Simulation summary

Calculations on neutral antisite Ga on the Al sublattice (site 2 of 2) in InGaAl₂O₆ (No. 146) (40 atoms per supercell) with PBEsol yield a mean outward NN displacement Δr around the defect of 0.050 angstrom and a max. displacement of host atoms of 0.062 angstrom.
With PBE, we obtain for the (100) surface of CoCuAl2 (Pmn21) (8.2 Å film) a mean density of states in a window of roughly ±0.2 eV centred on E_F of 0.375 states/eV per atom.
Calculations on 2H-SiC(101̄0) (5.3 Å thick hydrogen-passivated film) with PBE (remark: doubtful: it includes the strain energy of another functional's geometry) yield a surface formation energy with respect to the bulk and H₂ molecules of -0.069 J m-2.
With PBE, we obtain for Pt (Fm-3m) an average volume per atom of 16 Å³ per atom. When Pt (Fm-3m) is measured, the volume is 15.09 Å³/atom (diffraction).
Calculations on Hf2SnSiO8 (I-4m2) with LDA yield a length of lattice vector a of 6.631 angstrom, a cell parameter along the c axis of 6.323 angstrom, a density of 7.547 g cm⁻³, a ⟨d_NN⟩ of 1.828 angstrom and an average distance from Sn to its 4 nearest neighbors of 1.903 angstrom.
Calculations on neutral antisite Be on the P sublattice in K₄BePAs (No. 160) (28-atom cell, μ_i = μ_i(pure element)) with MACE-MPA-0 (machine-learned potential) yield a formation enthalpy of 4.2 eV.
Calculations on a neutral Al-on-Ti antisite in Ti2WMoAl12 (I4/mmm) (32-atom cell) with PBE yield a mean density of states in a window of roughly ±0.4 eV centred on E_F of 0.405 states/eV per atom.
Calculations on Al₂PSb (No. 160) with MACE-MPA-0 (machine-learned potential) yield an average volume per atom of 25 Å³ per atom.
Calculations on CuTlSe₂(110) (No. 122) (8.3 Å thick) with PBE+D3(BJ) yield an ionization energy of 4.9 eV.
With PBEsol, we obtain for a (100) film of TaGa₃ (with a thickness of about 10 Å) a WF of 4.5 eV.
With PBE, we obtain for ZrVSi(100) (No. 129) (3.7 Å thick) a surface energy σ of 2.4 J m-2.
Calculations on InGaO₃ (No. 160) with PBE yield a length of lattice vector a of 3.353 angstrom, a cell parameter along the c axis of 18.45 angstrom, a density of 6.447 g cm⁻³, a ⟨d_NN⟩ of 2.014 angstrom and an average distance from Ga to its 5 nearest neighbors of 1.961 angstrom.
With PBEsol, we obtain for the (010) surface of TiTaCoAl3 (Amm2) (3.7 Å film) a mean density of states in a window of roughly ±0.2 eV centred on E_F of 1.033 states/eV per atom.
Calculations on Sc₃Al₂N₅ (No. 12) with PBEsol yield an average volume per atom of 10 Å³ per atom.
With PET-MAD-S 1.6 (machine-learned potential), we obtain for gamma-SnF₂ (No. 92) a formation energy from the elements of -2.4 eV per atom. Measurements on SnF2 (C2/c) find a formation enthalpy of -648.5 kJ/mol (298.15 K).
With PBEsol, we obtain for the neutral Ni vacancy in LaNi₂P₂ (No. 139) (25 atoms per supercell) a mean density of states in a window of roughly ±0.4 eV centred on E_F of 0.458 states/eV per atom.